First-principles data

LDA gives a freestanding sheet of scandium sesquitelluride in R-3m (1 layer) an enthalpy of formation of -1.15 eV/atom.
vdW-DF-C09 gives a neutral Al vacancy in Sc2GaAlO6 in R3 (40-atom cell, from the pure elements) (remark: doubtful: it includes the strain energy of another functional's geometry) a ΔE_f of 12.96 eV.
r2SCAN gives a freestanding sheet of InSbSeTe2 in R3m (1 layer) (remark: doubtful) an ionisation energy of 4.94 eV.
LDA predicts that ordered Sn0.75Ge0.25S1.5Se0.5 in C2/m has an enthalpy of formation of -0.41 eV/atom.
PBE+D3(BJ) gives Se_P in Ga3NPAs in P3m1 (1 in 4) (remark: doubtful: it includes the strain energy of another functional's geometry) a substitutional energy of -0.08 eV.
LDA predicts that Be2Cd2HgTe5 in R3m has an enthalpy of formation of -0.23 eV/atom.
PBEsol predicts that B substituting for S in SrSO3 in P21/m (1 in 6) has a length of lattice vector a of 4.371 Å, a lattice parameter b of 5.253 Å, a lattice constant c of 6.300 Å, a doped-site bond distance d_avg, averaged over the 3 nearest neighbours of 1.371 Å and an atomic volume change ΔΩ/Ω_0 of -0.154 %.
PBEsol+D3(BJ) gives the (111) surface of Au in Fm-3m (7.1 Å film) (remark: doubtful) a density of electronic states g(E) within roughly 0.2 eV on either side of the Fermi level of 0.311 states/eV per atom.
LDA gives Ga_Si in Si4C3Ge in P-43m (1 in 32) (remark: doubtful: it includes the strain energy of another functional's geometry) a substitutional energy of 0.98 eV.
r2SCAN predicts that As_Ge (site 4 of 6) in Ge6Si in C2/m (1 in 36) has a substitutional energy of 0.66 eV.
PET-OMat-S (machine-learned potential) gives CoTi in Pm-3m an enthalpy of formation of -0.40 eV/atom. Measurements on it find a formation enthalpy of -82.6 kJ/mol (298 K, direct synthesis calorimetry).
LDA predicts that the (010) surface of SnSi2Ge3 in Imm2 (6.0 Å film, hydrogen-capped) has a surface energy referenced to the bulk and molecular H2 of 0.194 J/m².
PBE gives elemental iron(001) surface in Fm-3m (8.5 Å film) (remark: doubtful) a density of electronic states g(E) within roughly 0.2 eV on either side of the Fermi level of 2.213 states/eV per atom.
WC predicts that RuNiAl2 in P4/mmm has a density of electronic states g(E) within roughly 0.4 eV on either side of the Fermi level of 0.365 states/eV per atom.
PBE gives the (11-20) surface of PbSnSSe in R3m (6.4 Å film) an ionisation energy of 4.38 eV.
r2SCAN predicts that Sb substituting for Ge (site 3 of 3) in SnSi4C2Ge3 in Cm (1 in 9) has a substitutional energy of 1.00 eV.
PET-OMAD-S (machine-learned potential) predicts that PdSeS in Pca21 has a volume of 19.8 Å3/atom.
PBE predicts that copper diphosphide(001) surface in P21/c (13.9 Å film) has an average nearest-neighbour interatomic distance of 2.230 Å, a film thickness (nucleus to nucleus) of 12.85 Å and a smallest interatomic separation of 2.165 Å.
PBE+D3(BJ) predicts that Ga6TeSe3S2 in Cm has a mean layer spacing of 7.956 Å.
SevenNet-0 (machine-learned potential) predicts that In substituting for Cr in Sr3CrN3 in P63/m (1 in 4) has a substitutional energy of 2.67 eV.
PBEsol gives Al_Ga⁰ (site 1 of 6) in Ga3AlN3As in P3m1 (48-atom cell) a density of electronic states g(E) within roughly 0.4 eV on either side of the Fermi level of 0.134 states/eV per atom.
MACE-MPA-0+D3(BJ) (machine-learned potential) predicts that Te2S in C2 (remark: doubtful: this method may have relaxed the cell to another structure than the given one) has a modulus of rigidity (Hill average) of 8.01 GPa, a Hill Young's modulus E_H of 22.95 GPa, a largest normal-mode wavenumber at the simulation cell's Brillouin-zone center of 147.4 1/cm and a VRH Poisson's ratio of 0.432.
LDA gives Sc5AlN6 in C2/m (remark: doubtful: the gap is so narrow that the bands may be crossed or inverted) a calculated band gap E_g of 0.04 eV.
revTPSS gives TiSnSe4 in P-3m1 a density of electronic states g(E) within roughly 0.4 eV on either side of the Fermi level of 0.248 states/eV per atom.